DFT results

r2SCAN+U+rVV10 run on Hg3MoTe2F6 in C2/m finished: μ0M = 0.098 T
DFT-r2SCAN run on HfNb2Fe9 in R-3m finished: μ0M = 1.33 T, DOS spin polarization at EF = 14 %
DFT-r2SCAN run on PaPuP₂ in #166 finished: μ0M = 0.63 T, DOS spin polarization at EF = -45 %
DFT-r2SCAN run on Yb₂Te₄O₁₁ in #15 finished: μ0M = 0.096 T
r2SCAN+rVV10 run on La8Sb3As3 in C2 finished: μ0M = 0.036 T, DOS spin polarization at EF = -15 %
r2SCAN+U run on K4CaPu3O8 in R-3m finished: μ0M = 0.60 T, DOS spin polarization at EF = 100 %
DFT-r2SCAN run on NaCuCrS₃ in #11 finished: μ0M = 0.25 T, DOS spin polarization at EF = 41 %
DFT-r2SCAN run on Ba₈MgIn₂ in #71 finished: μ0M = 0.047 T, DOS spin polarization at EF = 45 %
DFT-r2SCAN run on Zr2TiInC in P4/mmm finished: μ0M = 0.12 T, DOS spin polarization at EF = 0.0 %
DFT-r2SCAN run on Hf₃V₈In in #160 finished: μ0M = 0.062 T, DOS spin polarization at EF = -6 %
DFT-r2SCAN run on Ba2CaMg2 in P21/m finished: μ0M = 0.011 T, DOS spin polarization at EF = 23 %
DFT-r2SCAN run on BaSr₈Ca₃ in #162 finished: μ0M = 0.029 T, DOS spin polarization at EF = -34 %
DFT-r2SCAN run on TiRh₂Sn₂ in #59 finished: μ0M = 0.039 T, DOS spin polarization at EF = -1 %
DFT-r2SCAN run on TiV₄W₃ in #123 finished: μ0M = 0.23 T, DOS spin polarization at EF = -18 %
DFT-r2SCAN run on Mn₂Co₅SnB₂ in #127 finished: μ0M = 1.10 T, DOS spin polarization at EF = -12 %
r2SCAN+rVV10 run on Rb₃U₃GeSe₈ in #166 finished: μ0M = 0.17 T, DOS spin polarization at EF = 100 %
DFT-r2SCAN run on BaNiUS₃ in #63 finished: μ0M = 0.17 T
r2SCAN+U run on Sr₃Fe₂GeO₉ in #164 finished: μ0M = 0.57 T, DOS spin polarization at EF = -39 %
r2SCAN+U run on Y2CoO5 in Pnma finished: μ0M = 0.33 T, DOS spin polarization at EF = 100 %
DFT-r2SCAN run on Rb3EuF6 in R-3m finished: μ0M = 0.30 T
DFT-r2SCAN run on Mn₃Rh₄Ge in #139 finished: μ0M = 1.42 T, DOS spin polarization at EF = 57 %
r2SCAN+U+rVV10 run on CuS2O6F2 in P-1 finished: μ0M = 0.083 T
r2SCAN+rVV10 run on EuCd₂Sb₂ in #164 finished: μ0M = 0.56 T, DOS spin polarization at EF = 70 %; vs expt.: saturation moment per atom = 1.39 μB (trigonal layered, CaAl2Si2 type, single crystal, 1.8 K, SQUID magnetization)
DFT-r2SCAN run on BaFeAm₂S₅ in #140 finished: μ0M = 0.45 T, DOS spin polarization at EF = 100 %
DFT-r2SCAN run on K₂Ag₂US₄ in #12 finished: μ0M = 0.11 T
DFT-r2SCAN run on HfCo4Ir in F-43m finished: μ0M = 1.09 T, DOS spin polarization at EF = -32 %
DFT-r2SCAN run on Sc₆NiRh in #139 finished: μ0M = 0.28 T, DOS spin polarization at EF = 52 %
DFT-r2SCAN run on Ag₃TiBr₂F₆ in #12 finished: μ0M = 0.049 T, DOS spin polarization at EF = -56 %
r2SCAN+rVV10 run on Tl₄Ce₃InS₈ in #166 finished: μ0M = 0.026 T, DOS spin polarization at EF = 24 %
r2SCAN+U run on Rb2NaMnF6 in I4/mmm finished: μ0M = 0.31 T
DFT-r2SCAN run on Ni₅Ir₄Ga₄ in #87 finished: μ0M = 0.15 T, DOS spin polarization at EF = -38 %
DFT-r2SCAN run on VRhIrGa in I-4m2 finished: μ0M = 0.098 T, DOS spin polarization at EF = 35 %